When PbGe$_3$O$_8$ (C2/m) (on the lattice of SnGe3O8) is calculated with DFT-LDA, the electron effective mass m* is 0.21 m₀.
When FeAlGe (I4mm) is calculated with DFT (r2SCAN), the formation energy per atom is -0.05 eV atom⁻¹.
When Zr$_3$Ir$_2$PdGaAl$_2$ (Amm2) is calculated with DFT (PBEsol), the formation energy per atom is -0.89 eV atom⁻¹.
We ran PBEsol+DMFT on Hf$_6$VSb$_2$ (P$\bar{6}$2m) (+1.8% shear strain between [1-100] and [0001]) and found that its maximum PM-phase persistent d-shell moment is 0.272 Bohr magnetons, its maximum equal-time d-shell moment is 1.889 Bohr magnetons and its quasiparticle mass enhancement is 1.070.
When Ag$_2$BiGaSe$_4$ (P1) (Cm order) is calculated with DFT (PBEsol), the atomic volume is 21.7 Å³ per atom.
When In$_4$AlPBi$_4$ (Imm2) is calculated with PET-OMAD-S (machine-learned potential) (remark: without LO-TO splitting), the highest Γ-point phonon frequency is 306 cm⁻¹.
We ran DFT (r2SCAN) on Ti$_5$Ta (P$\bar{6}$2m) (+2.4% uniaxial strain along [0001]) and found that its atomic volume is 17.7 Å³ per atom.
We ran DFT (r2SCAN) on LiVNO (Pmmn) and found that its average DOS within approximately ±0.2 eV of the Fermi level is 0.354 states/eV per atom.
In the lab, Co2V2O7 (P21/c) shows a volume of 11.71 Å³/atom (diffraction). When Co$_2$V$_2$O$_7$ (C2/c) is calculated with DFT (r2SCAN), the atomic volume is 13.2 Å³ per atom.
We ran DFT (PBEsol) on V3Cr5 (P4/mmm) (+2% biaxial strain in the (110) plane, other dimensions held) and found that its average DOS within approximately ±0.2 eV of the Fermi level is 0.636 states/eV per atom, its E$_{strained}$ − E$_{unstrained}$ is 14.66 meV/atom and its average in-plane normal stress (+ tensile, − compressive) is 10.21 GPa.
When K$_4$WO$_5$ (I4) is calculated with PBEsol+D3(BJ)-ATM, the electron effective mass m* is 0.80 m₀.
When Cs$_2$Cd$_2$PBi (P4mm) is calculated with DFT (PBEsol), the average DOS within approximately ±0.2 eV of the Fermi level is 0.074 states/eV per atom.
When LaAuZn (Pnma) (on the lattice of CaAuZn) is calculated with AM05, the average DOS within approximately ±0.4 eV of the Fermi level is 0.666 states/eV per atom.
We ran hybrid DFT (HSE06) on Li$_9$NO$_3$ (Pm$\bar{3}$m) and found that its calculated E$_g$^dir is 4.486 eV and its optical transition energy (median) is 9.930 eV.
We ran DFT (PBEsol) on ilmenite-type ZnSiO$_3$ (+2% biaxial strain in the (10-10) plane, other dimensions held) and found that its electron effective mass m* is 0.32 m₀.
We ran DFT (PBEsol) on TaTi$_3$C$_2$Ge$_2$ (Pmm2) and found that its atomic volume is 13.9 Å³ per atom.
When CdTiO3 (Pnma) (-1.6% uniaxial strain along [001]) is calculated with EV93, the optical transition energy (median) is 5.041 eV.
We ran DFT (PBEsol) on ordered Sn$_{0.6}$Si$_{0.4}$ (R$\bar{3}$m) (-2% biaxial strain in the (0001) plane) and found that its average DOS within approximately ±0.2 eV of the Fermi level is 0.113 states/eV per atom, its E$_{strained}$ − E$_{unstrained}$ is 8.938 meV/atom and its average in-plane normal stress (+ tensile, − compressive) is -2.476 GPa.
We ran r²SCAN+rVV10 on ordered Ge$_{0.5}$Si$_{0.5}$C (R3m) (at 1.5 GPa) and found that its relative change in volume ΔV/V$_0$ is -2.076 %.
When mawsonite Cu$_6$Fe$_2$SnS$_8$ (+3% biaxial strain in the (001) plane) is calculated with DFT (r2SCAN) (remark: not the ground state), the magnetization M is 0.43 Bohr magnetons per atom.
When ZnPtF$_6$ (P$\bar{3}$1c) is calculated with SevenNet-0 (machine-learned potential), the elastic stiffness c44 is 28.77 GPa, the Poisson's ratio (Voigt–Reuss–Hill average) is 0.280, the longitudinal sound velocity v$_l$ (polycrystalline) is 3.370 km/s, the transverse sound velocity v$_t$ of the polycrystalline aggregate is 1.863 km/s and the Debye temperature derived from elastic moduli is 263.5 K.
When Cs2CuAuCl2Br4 (I4/mmm) (-3% uniaxial strain along [100]) is calculated with DFT (PBEsol), the calculated band gap is 0.42 eV.
When Hf$_6$CoGa$_2$ (P$\bar{6}$2m) (at 16 GPa) is calculated with DFT (r2SCAN), the lattice parameter a is 7.467 Å, the unit-cell edge length c is 3.190 Å, the mass per unit volume is 13.68 g/cm3, the mean nearest-neighbour distance is 2.645 Å, the smallest first-neighbour distance of cobalt is 2.475 Å and the longest Co bond length in the first coordination shell is 2.475 Å.
When Rh$_2$NiAg$_3$ (C2/m) is calculated with MACE-MPA-0 (machine-learned potential), the atomic volume is 15.4 Å³ per atom.